Simulation summary

When Hf$_{2}$ZrCuN (P4/mmm) is calculated with HSE06 hybrid DFT, the calculated bandgap energy is 0.0 eV.
We ran rSCAN on MnBeGeSiAs$_{4}$ (I$\bar{4}$) (remark: doubtful: it includes the strain energy of another functional's geometry) and found that its formation energy from the elements is -0.2 eV per atom.
When Nb$_{2}$Ni$_{3}$Co (R$\bar{3}$m) (under 7.5 GPa pressure) is calculated with DFT (PBEsol), the lattice parameter along the a axis is 4.667 Å, the unit-cell parameter c is 11.55 Å, the ρ$_{calc}$ is 9.626 g/cm³, the average nearest-neighbor distance is 2.470 Å, the shortest Co–neighbor distance in the first coordination shell is 2.349 Å and the maximum distance from Co to its first-shell neighbors is 2.349 Å.
We ran HLE16 on ZnPb2HgS4 (P-42m) and found that its ⟨ε$_{∞}$⟩ is 5.456 and its n$_{∞}$ (orientational average) is 2.336.
When Ga$_{3}$P$_{2}$Sb (Cm) (same cell size and shape as Ga$_{3}$As$_{2}$Sb) is calculated with r2SCAN meta-GGA, the average nearest-neighbor distance is 2.461 Å and the average distance from the P site to its 4 nearest neighbors is 2.471 Å.
We ran TM on GaAl$_{3}$N$_{3}$Sb (P3m1) (remark: doubtful: it includes the strain energy of another functional's geometry) and found that its formation energy from the elements is -0.9 eV per atom.
When ScGaAlN3 (P3m1) (-1% uniaxial strain along [1-100]) is calculated with HSE06 hybrid DFT, the calculated direct gap E$_{g}$,dir is 3.194 eV.
When MoNb$_{4}$N$_{5}$ (P$\bar{6}$m2) is calculated with HSE06 hybrid DFT, the C33 is 847.9 GPa, the C44 is 223.6 GPa, the Hill-averaged Poisson ratio is 0.225, the longitudinal sound velocity v$_{l}$ (polycrystalline) is 8.963 km s⁻¹, the shear sound speed (polycrystalline) is 5.341 km s⁻¹ and the θ$_{D}$ from the mean sound velocity is 804.0 K.
We ran PET-OMat-S (machine-learned potential) on W$_{2}$IrRh$_{5}$ (Amm2) and found that its volume is 14 Å³ per atom.
We ran r²SCAN+rVV10 on MoRuNi$_{2}$ (I$\bar{4}$m2) and found that its N(E) within ~0.2 eV of E$_{F}$ is 0.899 states/eV per atom and its average Fermi velocity is 2.865 10⁵ m/s.
We ran DD-RSH-CAM+SOC on K$_{2}$Li$_{3}$I$_{5}$ (C2/m) ([001], [010] shear strain component = +5.4%) and found that its calculated bandgap energy is 5.8 eV.
When B$_{5}$P$_{2}$As$_{2}$Sb (R3m) is calculated with DFT (PBEsol), the formation energy from the elements is 0.0 eV per atom.
We ran r²SCAN+D3(BJ)-ATM on CdZn$_{3}$O$_{4}$ (R3m) ((11$\bar{2}$0) in-plane biaxial strain of -0.8%) and found that its calculated direct gap E$_{g}$,dir is 0.530 eV. As measured, CdZn3O4 (alloy, P63mc) has a band gap of 2.46 eV (film, near-band-edge luminescence).
When InGa$_{3}$P$_{4}$ (P3m1) ((10$\bar{1}$0) in-plane biaxial strain of -1.2%) is calculated with DFT (PBEsol), the elastic strain energy is 3.290 meV per atom and the mean in-plane stress (negative in compression) is -2.084 GPa.
We ran BLYP on HfNi2Si2 (I4/mmm) (on the lattice of TiNi2Si2) and found that its N(E) within ~0.2 eV of E$_{F}$ is 0.596 states/eV per atom.
When Ta$_{2}$TiCo$_{9}$ (P$\bar{3}$m1) ((0001) in-plane biaxial strain of +3%) is calculated with PET-MAD-S 1.6 (machine-learned potential), the volume is 12 Å³ per atom.
When CaLu$_{2}$AlO (P4/mmm) is calculated with AM05, the N(E) within ~0.2 eV of E$_{F}$ is 0.426 states/eV per atom.
When zircon scandium vanadate is calculated with DFT (PBEsol), the lattice thermal conductivity (κ$_{xx}$ + κ$_{yy}$ + κ$_{zz}$)/3 at room temperature is 3.808 W/(m K), the κ$_{ph}$(300 K) perpendicular to the c axis is 3.889 W/(m K), the κ$_{L}$,c(300 K) is 3.647 W/(m K) and the mean κ$_{lat}$ of the monoisotopic crystal at room temperature is 3.811 W/(m K).
When MgHg3O4 (P-4m2) is calculated with r2SCAN meta-GGA, the ρ$_{calc}$ is 8.904 g/cm³, the average nearest-neighbor distance is 2.160 Å, the lattice parameter along the a axis is 3.467 Å, the unit-cell parameter c is 10.70 Å and the average distance from the Hg site to its 4 nearest neighbors is 2.267 Å.
When PbMg5Se6 (C2/m) is calculated with HSE06 hybrid DFT, the electron effective mass is 0.38 m₀.
We ran PBE0 on CsI2 (C2/m) and found that its min. optical phonon freq. at Γ (imag. as negative) is 11.64 cm-1.
We ran PET-OMAD-S (machine-learned potential) on HgZn4Te5 (I-4) and found that its formation energy from the elements is -0.3 eV per atom.
When Mg$_{2}$LiNi (P4/mmm) is calculated with r2SCAN meta-GGA, the formation energy from the elements is 0.0 eV per atom.
When TiSiC$_{2}$ (P6$_{3}$mc) ((10$\bar{1}$0) in-plane biaxial strain of -4.5%) is calculated with DD-r²SCANH, the calculated direct gap E$_{g}$,dir is 1.528 eV.
When MgIr2In (Fm-3m) is calculated with r2SCAN meta-GGA, the ρ$_{calc}$ is 13.77 g/cm³, the average nearest-neighbor distance is 2.737 Å, the lattice parameter along the a axis is 6.320 Å and the average distance from the Mg site to its 8 nearest neighbors is 2.737 Å.
We ran DFT (PBEsol) on Rh$_{2}$GaB$_{2}$ (I4/mmm) and found that its min. optical phonon freq. at Γ (imag. as negative) is 170.4 cm-1.
We ran HSE06 hybrid DFT on Ca$_{2}$AuSi (Fm$\bar{3}$m) (remark: without LO-TO splitting) and found that its highest optical phonon frequency at Γ is 216 cm-1.
We ran r2SCAN meta-GGA on BaSrSe₂O₆ (R3̄, No. 148) (uniaxial [11̄00] strain of +1%) and found that its calculated bandgap energy is 4.7 eV.
When MgCdHgTe$_{3}$ (Imm2) is calculated with rMGGAC, the calculated bandgap energy is 1.9 eV.
When YRu$_{2}$Zn$_{2}$C (P4/mmm) is calculated with r²SCAN+SOC, the N(E) within ~0.2 eV of E$_{F}$ is 0.433 states/eV per atom.
We ran DFT (PBEsol) on VCo (Cmmm) and found that its N(E) within ~0.2 eV of E$_{F}$ is 1.168 states/eV per atom, its average Fermi velocity is 2.234 10⁵ m/s, its spin polarization around the Fermi energy is -2.38 % and its largest on-site spin moment is 0.185 μ_B.
We ran optB88-vdW on TaTiMo2 (Cmmm) (on the lattice of TaWMo2) and found that its N(E) within ~0.2 eV of E$_{F}$ is 1.136 states/eV per atom and its average Fermi velocity is 4.056 10⁵ m/s.